Simulation summary

Ni3Ga2Ge (nickel gallium germanide) [P-6m2, hexagonal]; PBEsol; rigidity modulus 75 GPa; Young modulus 193 GPa
Ba3Ga2Ge4 (barium gallium germanide) [Cmcm, orthorhombic]; r2SCAN; magnetization M 0.0 μ_B/atom
Sr3Mg2CdZn3Sb6 [Cm], (001) surface; r2SCAN; E_surf 0.4 J/m^2
Mg6HfV2O10 (magnesium hafnium vanadium oxide) [P21/m, monoclinic], temperature: 300, mass of: Hf, mass: 48.6; Boltzmann equation in r²SCAN, with Hf's mass set to 48.6; mean phonon Γ/ω at room temperature (r2SCAN BTE, atomic mass of one species altered) 0.86 %; share of κ_lat due to interband phonon tunnelling at room temperature (r2SCAN, Boltzmann equation, mass substitution on one element) 10.12 %; relative weight of four-phonon processes in the scattering of heat-conducting phonons at room temperature after changing the mass of one atomic species (r2SCAN Boltzmann transport) 9.7 %; phonon mean free path at 50% cumulative lattice thermal conductivity at room temperature (BTE, r2SCAN, one element's mass changed) 16.8 nm
Sr2AgInAsPH2 [Pmna, orthorhombic]; HSE06; wavenumber of the most intense infrared band calculated with HSE06 839 cm-1; IR intensity of the strongest mode (HSE06) 5159 km/mol per formula unit; volume-normalized sum of all IR mode intensities calculated with HSE06 79.24 km/mol per Å³; fraction of the total IR intensity in the strongest line (HSE06) 40 %; HSE06 maximum zone-center phonon frequency without the non-analytical term correction 943 cm-1
zinc blende manganese(II) telluride; r²SCAN+rVV10; bulk modulus 42 GPa [measured: MnTe (F-43m): bulk modulus 37 GPa (film, from Brillouin-scattering elastic constants)]
TlAlSe3 (thallium aluminum selenide) [Cc, monoclinic]; an optimally tuned hybrid with spin-orbit coupling; calculated electronic band gap 1.7 eV
MgMnB4 (magnesium manganese boride) [Pbam, orthorhombic], (211) surface; r2SCAN; work function Φ 4.5 eV
Ba5Au(PO4)3 [P63/m, hexagonal], temperature: 300; Boltzmann equation in the hybrid HSE06; orientationally averaged κph at room temperature from the BTE with HSE06 force constants 0.66 W m⁻¹ K⁻¹; phonon thermal conductivity κph in the direction where it is lowest, from the Boltzmann equation with HSE06 at room temperature 0.63 W m⁻¹ K⁻¹; lattice thermal conductivity anisotropy ratio κ_max/κ_min at room temperature (BTE, HSE06) 1.13; mean relative phonon linewidth at room temperature (HSE06) 7.1 %; wave-like tunneling fraction of κL at room temperature from the Boltzmann transport equation with HSE06 45.01 %
K2BaHgSb2 (potassium barium mercury antimonide) [Pmc21, orthorhombic]; HSE06; calculated electronic band gap 0.3 eV
Th3O2S3 [I4/mmm, tetragonal]; r²SCAN, for the best-conducting or the mean polarisation (remark: above a zero of ε1 at 1.58 eV that is too damped to count); lowest plasmon energy ħω_p (highest-conductivity or averaged polarization) 16.50 eV
Ga4HfSe6 (gallium hafnium selenide) [R-3m, rhombohedral], (0001) surface; r²SCAN+D4; E_surf 0.1 J/m^2